[DFT-PBE] O4 Sc1 Ta1 (I4̄m2, No. 119): calculated smallest direct gap = 3.071 eV
[PW91] TaSTe (F-43m): volume = 25.1 Å³/atom
[DFT-PBEsol] ordered In₀.₅Al₀.₅N (P3m1, No. 156), +0.8% biaxial strain in the (0001) plane: volume = 13.0 Å³/atom
[PW91] Re2SSe3, sheet (remark: doubtful): work function = 4.17 eV
[DFT-PBE] Al6 Mo1 Nb1 (P6̄m2, No. 187): volume = 15.7 Å³/atom
[DFT-PBEsol] Ge2 Hf3 (P4/mbm, No. 127), -1% biaxial strain in the (110) plane: calculated band gap = 0.00 eV [observed: unstrained Ge2 Hf3 (P4/mbm): band gap 0 eV (metallic, no gap)]
[DFT-PBE] rock-salt InN (Fm-3m) (remark: without LO-TO splitting): highest zone-center phonon = 251 cm-1 [observed: InN (F-43m): highest zone-centre phonon 457 cm⁻¹ (film, Raman scattering)]
[rVV10] V2CGe (P63/mmc) (remark: doubtful: it includes the strain energy of another functional's geometry): formation energy = -0.43 eV/atom
[DFT-PBE] Mn1 S3 Y1 (Pm3̄m, No. 221): density of states within about 0.2 eV of the Fermi level = 0.252 states/eV per atom, spin polarisation near the Fermi level = -15.99 %, largest spin moment on one atom = 3.270 μB
[PET-MAD-S 1.6 (machine-learned potential)] Mo1 P4 Ta1 V2 (P6̄m2, No. 187), -3% biaxial strain in the (0001) plane: energy relative to the unstrained cell = 27.01 meV/atom, mean in-plane stress, positive in tension = -10.94 GPa
[DFT-PBE] Cu1 Fe1 O6 Sn2 (R3, No. 146): lowest optical phonon at the zone centre (negative if imaginary) = 68.49 cm⁻¹
[MACE-MPA-0 (machine-learned potential)] Sc2InGaO6 (R3): formation energy = -2.74 eV/atom
[PET-OMat-S (machine-learned potential)] La2CoSiO6 (P4/mmm) (remark: without LO-TO splitting): highest zone-center phonon = 828 cm-1
[DFT-PBE] Ge1 Hf2 Nb1 O8 (Pmm2, No. 25): calculated band gap = 0.00 eV
[SCAN] ordered Cs₀.₅Na₀.₅Cl (Cmcm, No. 63) (remark: doubtful: it includes the strain energy of another functional's geometry): formation energy = -2.16 eV/atom
[DFT-PBE] ordered Sn₀.₅Ge₀.₅Se (R3̄m, No. 166) (remark: without LO-TO splitting): highest zone-center phonon = 151 cm-1
[HSE06@PBE] ordered MoSe₁.₅Te₀.₅ (P6̄m2, No. 187), P3m1 order with 15% unlike pairs: calculated band gap = 0.76 eV [observed: MoSe1.5Te0.5 (alloy, P63/mmc): optical gap 1.42 eV (1 layer, photoluminescence peak)]
[revPBE] C6 Mo1 Nb1 W4 (P6̄m2, No. 187), -3% biaxial strain in the (0001) plane: density of states within about 0.4 eV of the Fermi level = 0.247 states/eV per atom
[DFT-PBE] Ge1 Si1 Ta1 Ti1 (Pmmm, No. 47), +2% biaxial strain in the (001) plane: calculated band gap = 0.00 eV
[GFN1-xTB (tight binding)] Al1 B7 P8 (P6̄m2, No. 187): volume = 17.2 Å³/atom
[r2SCAN+SOC] Cu3Au-type ZrIr₃: volume = 15.5 Å³/atom [observed: volume 15.29 Å³/atom (diffraction)]
[PBE+U] Cr1 Ga1 Mn2 O5 (P6₃/mmc, No. 194): volume = 12.3 Å³/atom
[DFT-PBEsol] C1 Cr1 S1 (Pmn2₁, No. 31), +1.6% biaxial strain in the (001) plane: density of states within about 0.2 eV of the Fermi level = 0.666 states/eV per atom, energy relative to the unstrained cell = 4.531 meV/atom, mean in-plane stress, positive in tension = 3.942 GPa
[PBE+D3(BJ)] BSb, sheet, +1.2% biaxial strain in its plane: calculated band gap = 0.34 eV
[DFT (r2SCAN)] BaMnGe2O7 (Cmcm): largest spin moment on one atom = 2.520 μB
[MEAM (force field)] wurtzite AlN (P6₃mc, No. 186), +0.75% biaxial strain in the (0001) plane: energy relative to the unstrained cell = 1.274 meV/atom, mean in-plane stress, positive in tension = 2.569 GPa
[DFT (r2SCAN)] Ga7Te10 (R32), +2.4% uniaxial strain along [1-100]: volume = 33.1 Å³/atom [observed: unstrained Ga7Te10 (R32): volume 31.10 Å³/atom (diffraction)]
[HSE06@PBE] Te2 W1, two-dimensional structure: ionization potential = 4.80 eV
[DFT-PBE] ordered InTe₀.₅S₀.₅ (Fmmm, No. 69), +2.4% shear strain between [100] and [010]: calculated smallest direct gap = 0.265 eV
[GFN1-xTB (tight binding)] NbSSe (P3m1), +0.8% biaxial strain in the (0001) plane: volume = 16.4 Å³/atom
[DFT-PBE] ordered AlP₀.₂₅As₀.₇₅ (Pc, No. 7): calculated band gap = 1.46 eV
[DFT (r2SCAN)] Fe2 O14 P4 Sr1 (P1̄, No. 2), no spin: calculated band gap = 0.00 eV